[r2SCAN] Nd₂CoOs₃ in #166: formation energy per atom = -0.1 eV/atom
[r2SCAN] MnCo₂Al₄ in #123: G-modulus = 89 GPa, Young's modulus = 216 GPa
[optB86b-vdW] Ho₃SnTe₂ in #71: density = 8.40 g/cm3, formation energy ΔE_cp relative to the most competing phases = -13 meV atom⁻¹, N(E_F) = 0.32 per eV per atom
[r2SCAN] AlTi₂O₅(403) slab in #12 (remark: perhaps lowered by a distortion): surface energy per unit area = 1.0 J/m2
[r2SCAN] Cr₄SnS₈ in #216: net spin moment = 0.0 μB per atom
[Boltzmann equation in the hybrid HSE06] In2AlN3 in Cmc21: ratio of coherences' conductivity κ_C to total lattice thermal conductivity at 300 K (Boltzmann equation, HSE06) = 0.16 %, HSE06 Boltzmann-transport lattice thermal conductivity anisotropy (highest/lowest direction) at 300 K = 1.18, κ_L along the lowest-κ direction at 300 K (HSE06, BTE) = 47.77 W/(m K), phonon ⟨Γ/ω⟩ at 300 K (HSE06, BTE) = 0.36 %, orientation-averaged phonon thermal conductivity at 300 K calculated with the HSE06 hybrid functional = 52.81 W/(m K)
[an independent-particle absorption spectrum (r²SCAN, shifted to r²SCAN+rVV10's gap)] ZnIn2Se4 in I-4: computed absorption onset relative to the band gap = 0.06 eV
[r2SCAN] CaMg2As2 in P-3m1: computed lowest direct bandgap = 2.33 eV
[r²SCAN+rVV10] PrBi₃Se₆(001) slab in #11: surface energy per unit area = 0.4 J/m2
[HSE06+D3] ZrCl2 in P63/mmc: formation energy per atom = -1.9 eV/atom; vs observed: ZrCl2 (phase not stated): formation enthalpy -502 kJ/mol (298.15 K)
[r2SCAN] Sr₂YNbO₆ in #14: average volume per atom = 14 Å3/atom; vs observed: volume 14.05 Å³/atom (293 K, diffraction)
[r2SCAN] Ba₂Sc₂O₅ in #55: density = 5.24 g/cm3, formation energy ΔE_cp relative to the most competing phases = 18 meV atom⁻¹, cohesive energy E_c = 6.35 eV/atom
[DD-RSH-CAM with spin-orbit coupling] CdGeN₂ in #33: computed bandgap = 2.5 eV
[Boltzmann equation in r²SCAN] CsLaZnTe₃ in #63: proportion of κ_L due to wave-like phonon tunnelling at 300 K (Boltzmann equation, r2SCAN) = 12.87 %, lattice thermal conductivity anisotropy ratio κ_max/κ_min at 300 K (BTE, r2SCAN) = 4.31, lattice thermal conductivity along the least conductive direction at 300 K (BTE, r2SCAN) = 0.27 W/(m K), mean ratio of phonon line width to phonon frequency at 300 K (DFT-BTE, r2SCAN) = 3.94 %, κ_l,avg at T = 300 K (r²SCAN) = 0.70 W/(m K)
[r²SCAN+rVV10] Li₂Pt₂Sn in #164: average volume per atom = 18 Å3/atom
[Boltzmann equation in r²SCAN+rVV10] CdGa₂SnAs₄ in #121: lattice thermal conductivity anisotropy ratio κ_max/κ_min at 300 K (BTE, r2SCAN) = 1.14, lattice thermal conductivity along the least conductive direction at 300 K (BTE, r2SCAN) = 10.79 W/(m K), mode-averaged phonon linewidth normalized by frequency at 300 K in r2SCAN with van der Waals corrections = 1.0 %, r2SCAN BTE lattice thermal conductivity at 300 K, averaged over x, y and z = 11.77 W/(m K)
[r²SCAN+rVV10] LaIrAs in I41md: formation energy per atom = -1.2 eV/atom
[isotropic Eliashberg theory in r²SCAN] CrB-type YGe in Cmcm: r2SCAN superconducting transition temperature from isotropic Eliashberg theory including any spin-orbit correction = 0.0 K
[r2SCAN] Ba₃Nb₂S₇ in #139: formation energy per atom = -1.8 eV/atom
[r²SCAN+rVV10] Cd(C₆H₆PO₂)Cl·H₂O(100) slab in #15: IP = 6.2 eV
[r2SCAN] Sc₅SbSe₄ in #12: bulk elastic modulus = 82 GPa
[perturbation theory (r²SCAN)] orthorhombic MgGeN₂ in #33: high-frequency dielectric constant used as input to AMSET = 4.6
[r²SCAN+U] Li₃Co₂GaO₆ in #164: bulk elastic modulus = 156 GPa
[r2SCAN] YMoO₃ in #62 (remark: without LO-TO splitting): highest-frequency Γ mode without LO–TO splitting = 644 cm⁻¹